Ge2SrZn2 (I4/mmm, no. 139), +1% isotropic strain within the (001) plane
functional: PBE
volume: 21.3 Å³/atom

SnZr2SiO8 (P-42m), at 7.5 GPa
functional: PBE
theoretical band gap: 2.43 eV

AlGaO6Sc2 (Cm, no. 8), uniaxially strained by -1% along [100]
functional: PBEsol
mean electron mass: 0.50 m_e

Lu2CuGa8 (P4/mmm)
functional: r²SCAN
theoretical band gap: 0.00 eV

GeN4SiSn (Cm, no. 8), +0.5% isotropic strain within the (001) plane
functional: PBEsol
longest distance from N to its first shell of neighbours: 2.142 Å
strain normal to the (001) plane: -0.189 %

MnNi (R-3m, no. 166), -1.5% isotropic strain within the (0001) plane
functional: LDA
lattice constant a: 2.364 Å
lattice constant c: 12.14 Å
density: 9.635 g/cm³
mean distance to the nearest neighbour: 2.364 Å
shortest distance from Mn to its first shell of neighbours: 2.364 Å
longest distance from Mn to its first shell of neighbours: 2.441 Å

Ga2P3Tl (I-4m2, no. 119)
functional: LDA
remark: without LO-TO splitting
top optical phonon: 357 cm-1

Cd3STe5Zn3 (P3m1, no. 156)
functional: PBEsol+D3(BJ)
volume: 28.9 Å³/atom

Mo2AsP (P-6m2)
functional: r²SCAN
volume: 15.3 Å³/atom

Al2Zn (P-3m1, no. 164), -2% isotropic strain within the (0001) plane
functional: PBE
lattice constant a: 2.769 Å
mean distance to the nearest neighbour: 2.769 Å
shortest distance from Zn to its first shell of neighbours: 2.769 Å

Ge4SSe3 (Pm), -0.5% uniaxial strain along [010]
functional: HSE06@PBE
remark: doubtful: the step to a band edge, which was taken from another method's bands, may not hold here
theoretical band gap: 1.32 eV
expt.: GeS0.25Se0.75 (alloy, Pnma): band gap 1.27 eV (nanostructure, diffuse reflectance)

AlCoCu (F-43m, no. 216)
functional: PBE
volume: 14.2 Å³/atom

LaNb2O8Y (C2, no. 5)
functional: PBE0@PBE
theoretical smallest direct gap: 6.450 eV

ordered ReS1.5Se0.5 (P3m1, no. 156), P = 1.5 GPa
functional: r²SCAN+D3(BJ)
lattice constant a: 3.200 Å
lattice constant c: 12.02 Å
density: 8.534 g/cm³
mean distance to the nearest neighbour: 2.402 Å
mean distance from the Re site to its 6 nearest neighbours: 2.420 Å

Ga2AlSb3 (I-4m2)
functional: MACE-MPA-0 (machine-learned potential)
volume: 29.8 Å³/atom

ThCr2Si2-type As2LaPd2
functional: r²SCAN
density of states within about 0.2 eV of the Fermi level: 0.301 states/eV per atom

BInN2 (R3m, no. 160)
functional: GW (G₀W₀@PBE)
theoretical smallest direct gap: 1.517 eV

H-BLaO3, uniaxially strained by +2% along [001]
functional: PBE
lattice constant a: 4.170 Å
lattice constant b: 5.127 Å
lattice constant c: 6.557 Å
density: 4.956 g/cm³
mean distance to the nearest neighbour: 1.589 Å
shortest distance from O to its first shell of neighbours: 1.381 Å
expt.: BLaO3 (P21/m): a = 6.348, b = 5.084, c = 4.186 Å (diffraction, on the paper's own axes); unstrained BLaO3 (high-temperature monoclinic, P21/m): density 5.12 g/cm³ (X-ray density)

ZrSiC2 (P63mc)
functional: r²SCAN
mean electron mass: 0.48 m_e

C2SiTa (Pm, no. 6), -2% isotropic strain within the (001) plane
functional: LDA
density of states within about 0.4 eV of the Fermi level: 0.281 states/eV per atom
mean in-plane stress, positive in tension: -8.741 GPa

AgCl4In (C2/m, no. 12), under biaxial strain of +1.5% in the (100) plane, other dimensions fixed
functional: LDA
remark: without LO-TO splitting
top optical phonon: 289 cm-1

cubic BAs (F-43m), -2.4% biaxial strain in the (001) plane
functional: RPBE
energy relative to the unstrained cell: 15.19 meV/atom
mean in-plane stress, positive in tension: -7.267 GPa

P2Se3 (P21/c, no. 14), uniaxially strained by +2.4% along [100]
functional: PBE+D3(BJ)
energy relative to the unstrained cell: 2.063 meV/atom
uniaxial stress, positive in tension: 1.301 GPa

AuKO2 (Cmcm, no. 63), uniaxially strained by +2% along [001]
functional: LDA
theoretical smallest direct gap: 1.595 eV

BaO9Sr2Ti3 (P4/mmm, no. 123), +3% uniaxial deformation along [110], cell otherwise fixed
functional: PBEsol
mean distance to the nearest neighbour: 2.129 Å
shortest distance from Ba to its first shell of neighbours: 2.773 Å
longest distance from Ba to its first shell of neighbours: 2.856 Å

CdHgS2 (P-4m2), -0.75% biaxial strain in the (001) plane
functional: HSE06
theoretical smallest direct gap: 0.924 eV

GeSi3 (R3m), +2.4% biaxial strain in the (0001) plane
functional: Tersoff (force field)
energy relative to the unstrained cell: 14.83 meV/atom
mean in-plane stress, positive in tension: 4.638 GPa

PtRh (R-3m, no. 166)
functional: LDA
density of states within about 0.2 eV of the Fermi level: 1.661 states/eV per atom
mean Fermi velocity: 4.334 10⁵ m/s

GeSeSnTe, two-dimensional crystal, +1.6% in-plane uniaxial strain perpendicular to the shortest lattice vector, other dimensions fixed
functional: PET-MAD-S 1.6 (machine-learned potential)
remark: doubtful: it relaxed to a cell whose proportions differ from the given one's by over 8%
energy relative to the unstrained cell: 0.888 meV/atom
uniaxial stress, positive in tension: 0.275 N/m

AlGaPSb (Pmm2, no. 25)
functional: PBEsol
remark: doubtful: the gap is so narrow that the bands may be inverted
mean electron mass: 0.15 m_e

beta-AsLiSe2
functional: PET-OMAD-S+D3(BJ) (machine-learned potential)
energy of formation: -0.56 eV/atom

Ba2O6RuTi (P4/mmm, no. 123)
functional: PBEsol
density of states within about 0.2 eV of the Fermi level: 0.385 states/eV per atom
shear modulus (Hill average): 102.5 GPa
Young's modulus (Hill average): 259.9 GPa
elastic constant C11: 303.1 GPa
elastic constant C12: 150.5 GPa
elastic constant C13: 109.4 GPa